Formula & Space group & Case & Theory & Result & experimental value \\
\hline
B3PAsSb & P3m1 & - & PET-MAD-S 1.6 (machine-learned potential) & bulk modulus 135 GPa & - \\
tellurium & C2/m & - & DFT (r2SCAN) & atomic volume 33 A^3/atom & Te (P3221): volume = 33.77 Å³/atom (diffraction) \\
WRu & P4/mmm & - & r2SCAN+rVV10 & electronic density of states near the Fermi level (within about 0.2 eV) 0.918 states/eV per atom; average Fermi velocity 6.312 10⁵ m/s & - \\
InGaO$_{3}$ & I4/mcm & at 2.5 gigapascals & HSE06@PBE & computed band gap 1.9 eV & InGaO3 (β-Ga2O3 type, C2/m) at ambient pressure: band gap = 3.3 eV (approximate) \\